First-principles data

crystal, symmetry, system, method, remark, result, experiment
In2Al4P3As3, P3m1, -, r2SCAN meta-GGA, -, calculated direct band gap 1.980 eV, -
Cd3ZnTe3S, Pmm2, uniaxially strained by -1% along [001], Stillinger-Weber (force field), -, strain energy per atom 0.426 meV atom⁻¹; uniaxial tensile stress (negative in compression) -0.458 GPa, -
In4GaN2Sb3, R3m, -, r2SCAN+D3(BJ)-ATM, -, formation energy from the elements 0.13 eV atom⁻¹, -
AgMnO2, C2/m, -2% biaxial strain in the (100) plane, HSE06 hybrid DFT, not the ground state; without LO-TO splitting, top zone-centre optical mode 675 1/cm, -
RbKNb2O6, R3m, -, r2SCAN meta-GGA, -, static dielectric constant κ 25.3, -
Ba2SbCl, R-3m, -, GGA-PBEsol, -, B_0 23 GPa, -
CuPt4, I4/m, ε_biax = -0.8% in the (001) plane, PET-MAD-S 1.6 (machine-learned potential), -, strain energy per atom 1.237 meV atom⁻¹; average in-plane stress (σ_xx + σ_yy)/2 (tensile > 0) -1.746 GPa, -
MnS2, R-3m, -, r2SCAN+rVV10, -, V/N 18.7 A^3/atom, MnS2 (Pa-3): volume = 18.76 Å³/atom (diffraction)
Ba4SSe3, R-3m, -, GGA-PBEsol, -, elastic stiffness c13 30.99 GPa; elastic stiffness c33 63.05 GPa; elastic stiffness c44 32.42 GPa; Poisson's ratio from the Hill-averaged bulk and shear moduli 0.263; longitudinal wave speed c_L in a polycrystal 3.836 km s⁻¹; polycrystalline transverse sound velocity 2.176 km s⁻¹, -
LiSrCuCl6, P312, -, r2SCAN+D4, -, net magnetization 0.22 Bohr magnetons per atom, -
Ag2SbS3, Imm2, -, MACE-MPA-0 (machine-learned potential), without LO-TO splitting, top zone-centre optical mode 303 1/cm, -
Hf2PdAg3, P4mm, -, r2SCAN+D3(BJ)+SOC, -, V/N 17.6 A^3/atom, -
WSiC2, Pmc21, -, GGA-PBEsol, without LO-TO splitting, top zone-centre optical mode 816 1/cm, -
Cu2HfSe3, C2/m, -, PET-OMat-S (machine-learned potential), -, V/N 21.2 A^3/atom, -
wurtzite-kesterite Ag2ZnSnS4, -, -, r2SCAN meta-GGA, -, average of the 4 shortest interatomic distances from the Sn site 2.418 Å, -
In2Se, Cmcm, on the lattice of In2Te, r2SCAN+SOC, -, mean density of states in a window of roughly ±0.2 eV centred on E_F 0.284 states/eV per atom, -
GaAl3P2Bi2, R3m, ε_biax = +0.75% in the (0001) plane, r2SCAN+SOC, -, strain energy per atom 1.141 meV atom⁻¹; average in-plane stress (σ_xx + σ_yy)/2 (tensile > 0) 0.930 GPa, -
TiPd2Cu, I4/mmm, -, HSE06 hybrid DFT, -, formation energy from the elements -0.62 eV atom⁻¹, -
Mg2HfZn3, P4/mmm, -, r2SCAN meta-GGA, -, V/N 17.3 A^3/atom, -
Pd3Al2GaO6, C2/m, -, HSE06 hybrid DFT, -, formation energy from the elements -1.88 eV atom⁻¹, -
BeCu2GeS4, I-42m, -, GGA-PBEsol, -, formation energy from the elements -0.54 eV atom⁻¹, -
In3AsO4, P63, -, r2SCAN meta-GGA, -, m_h* (harmonic average over directions) 0.665 m_e; Hill shear modulus 12.52 GPa; aggregate Young's modulus Y (VRH) 29.35 GPa; elastic stiffness c11 24.40 GPa; elastic stiffness c12 5.22 GPa, -
Cs2PuCl6, P-3m1, -, r2SCAN meta-GGA, doubtful, lowest zone-center optical phonon frequency (negative if imaginary) -304.3 1/cm, -
Ni7Ge, Fm-3m, ε_biax = +3.6% in the (001) plane, HSE06 hybrid DFT, doubtful, strain energy per atom 3.963 meV atom⁻¹; average in-plane stress (σ_xx + σ_yy)/2 (tensile > 0) 3.076 GPa, -